Compound & Symmetry & Case & Theory & Remark & Result & experiment \\
\hline
YCu$_2$InO$_4$ & P-3m1, #164 & - & MACE-MPA-0 (machine-learned potential) & - & modulus of rigidity (Hill average) 34.04 GPa; Hill Young's modulus E$_H$ 92.78 GPa; elastic tensor component C$_{11}$ 155.3 GPa; elastic tensor component C$_{12}$ 66.74 GPa; elastic tensor component C$_{13}$ 87.53 GPa; elastic tensor component C$_{33}$ 261.8 GPa & - \\
CaTi$_2$SnO$_6$ & Fm-3m, #225 & - & MACE-MPA-0 (machine-learned potential) & - & cell volume per atom 12.1 A^3/atom & - \\
CSnO4 & C2 & - & GGA-PBEsol & - & cell volume per atom 10.8 A^3/atom & - \\
TiPtAl2 & Fm-3m & +1% uniaxial strain along [110] & LDA & - & net magnetic moment μ 0.48 μ_B/atom & - \\
LaYPt4Sn4 & P4mm & - & PET-MAD-S 1.6 (machine-learned potential) & - & lowest q = 0 optical phonon frequency ν$_{opt}$ (minus sign if imaginary) -37.47 cm^-1 & - \\
HfZrGe$_2$O$_8$ & Amm2, #38 & - & r²SCAN & - & CBM effective mass 0.30 m0 & - \\
Ta3Zr2NbN3 & Cm & +1% biaxial strain in the (001) plane & r²SCAN & - & density of states within about 0.2 eV of the Fermi energy 0.315 states/eV per atom; elastic strain energy 3.876 meV per atom; mean biaxial stress (tension positive) 4.366 GPa & - \\
TiSiC$_2$ & P6$_3$mc, #186 & ε$_{biax}$ = -3% in the (0001) plane, all other strains zero & PET-MAD-S 1.6 (machine-learned potential) & - & lowest q = 0 optical phonon frequency ν$_{opt}$ (minus sign if imaginary) 118.8 cm^-1 & - \\
Al3B5N8 & Pmm2 & - & rev-vdW-DF2 & doubtful & reciprocal of the direction-averaged inverse hole effective mass 1.065 m0 & - \\
GaBNP & P-6m2, #187 & ε$_{biax}$ = -0.5% in the (0001) plane & r²SCAN+rVV10 & - & reciprocal of the direction-averaged inverse hole effective mass 0.254 m0 & - \\
4H-zinc sulphide & - & ε$_{biax}$ = -0.75% in the (0001) plane & GGA-PBE & - & cell volume per atom 19.9 A^3/atom & unstrained ZnS (4-layer polytype, P63mc): volume 19.81 Å³/atom (diffraction) \\
AgCuAl$_2$ & Pmm2, #25 & ε_[001] = +3%, uniaxial & MACE-MPA-0 (machine-learned potential) & - & elastic strain energy 3.148 meV per atom; applied uniaxial stress (σ > 0 for tension) 2.030 GPa & - \\
LaAsTe & Pnma, #62 & - & r²SCAN & - & distance from La to its farthest first-shell neighbor 3.361 angstrom & - \\
PtAuSn$_8$ & C222, #21 & ε$_{biax}$ = -1.2% in the (010) plane & GGA-PBE & - & elastic strain energy 1.370 meV per atom; mean biaxial stress (tension positive) -0.793 GPa & - \\
InGaN$_2$ & Cm, #8 & - & HSE06@PBE & - & computed bandgap 1.32 eV & In0.5Ga0.5N (alloy, wurtzite, P63mc): band gap 1.75 eV (film, 295 K, optical absorption) \\
NbSi2C3 & P3m1 & - & LDA & doubtful: the average over energy may be far from the value at the Fermi level itself, and can even change the other way & density of states within about 0.4 eV of the Fermi energy 0.308 states/eV per atom & - \\